DFT results

| Crystal | Symmetry | experimental value | Functional | Remark | Formation energy from the elements [eV/atom] |
|---|---|---|---|---|---|
| intermetallic W7Co6 | R-3m, No. 166 | - | PBEsol | - | -0.1 |
| yttrium platinum silicide Y2Pt6Si | R-3m, No. 166 | - | r2SCAN | - | -1.2 |
| intermetallic Ni2AgCuIn2 | P3m1, No. 156 | - | r2SCAN | - | 0.0 |
| intermetallic HfTi3Pt18In2 | I4mm, No. 107 | - | OFR2 | doubtful: it includes the strain energy of another functional's geometry | -0.8 |
| intermetallic La4Sc | I4/mmm, No. 139 | - | r2SCAN+SOC | doubtful: it includes the strain energy of another functional's geometry | 0.0 |
| TaNb6C2N5 | P-6m2, No. 187 | - | LDA | doubtful: it includes the strain energy of another functional's geometry | -1.2 |
| Ag12SnGeS2O16 | I-4m2, No. 119 | - | PBEsol | - | -0.7 |
| intermetallic AgZnGa | I4mm, No. 107 | - | PET-OMAD-S (machine-learned potential) | - | 0.0 |
| Fr2HgF2Cl2 | I4/mmm, No. 139 | - | r2SCAN+rVV10+SOC | doubtful: it includes the strain energy of another functional's geometry | -2.1 |
| BaZn2SiGeO7 | P21/m, No. 11 | - | PBEsol+D3(BJ) | doubtful: it includes the strain energy of another functional's geometry | -2.2 |
| intermetallic ScTaRuFe | F-43m, No. 216 | - | LDA | doubtful: it includes the strain energy of another functional's geometry | -0.4 |
| Rb6TeSe5 | P31m, No. 157 | - | vdW-DF2 | - | -1.0 |
| intermetallic La2Rh2Ga | Cmce, No. 64 | - | SevenNet-l3i5 (machine-learned potential) | doubtful: it relaxed to a cell whose proportions differ from the given one's by over 8% | -0.8 |
| Hf5NbFe4 | P4/mmm | - | PBEsol | - | -0.2 |
| B2 PtAl | Pm-3m, No. 221 | PtAl (P213): formation enthalpy -199.9 kJ/mol (quoted from the de Boer and Pretorius compilations) | PET-OMat-S (machine-learned potential) | - | -0.9 |
| copper tantalum niobium antimonide CuTaNbSb3 | I212121, No. 24 | - | HSE06 | doubtful: it includes the strain energy of another functional's geometry | -0.2 |
| SrCuPtGe2 | I-4m2 | - | PET-OMAD-S (machine-learned potential) | - | -0.6 |
| ScPd2Ga | P63/mmc | - | r2SCAN | - | -0.9 |
| Ti4CN2 | P1, No. 1 | - | PET-OMAD-S (machine-learned potential) | - | -1.5 |
| Zr5Te2S2 | C2/m, No. 12 | - | PET-OMat-S (machine-learned potential) | - | -1.1 |
| barium silver copper selenide BaAgCuSe2 | Cmme, No. 67 | - | LDA | - | -0.8 |
| intermetallic Ca2Mg3Ag | P63/mmc, No. 194 | - | PET-OMat-S (machine-learned potential) | - | -0.2 |
| Al5N2AsSb2 | Imm2, No. 44 | - | optB88-vdW | doubtful: it includes the strain energy of another functional's geometry | -0.6 |
| platinum antimonide Pt8Sb | I4/mmm, No. 139 | - | r2SCAN+SOC | doubtful: it includes the strain energy of another functional's geometry | -0.1 |
| tantalum molybdenum carbide Ta2Mo2C3 | C2/m, No. 12 | - | r2SCAN+D3(BJ) | - | -0.5 |
| Mg3NiIn3Ge2 | P-62m | - | OFR2 | doubtful: it includes the strain energy of another functional's geometry | -0.1 |
| BeZn3Se3S | R3m, No. 160 | - | PET-MAD-S 1.6 (machine-learned potential) | - | -0.9 |
| NaLi2Sb | Fm-3m | - | PET-MAD-S 1.6 (machine-learned potential) | - | -0.7 |
| mercury magnesium oxide Hg2MgO3 | Cmc21, No. 36 | - | PBEsol | - | -1.1 |
| YNi2SiP | I4mm | - | MACE-MPA-0 (machine-learned potential) | - | -1.0 |
| yttrium gallium telluride Y2GaTe | Cmcm, No. 63 | - | r2SCAN+SOC | doubtful: it includes the strain energy of another functional's geometry | -1.2 |
| MgGaAlS3Te | P1, No. 1 | - | PET-OMat-S (machine-learned potential) | - | -0.9 |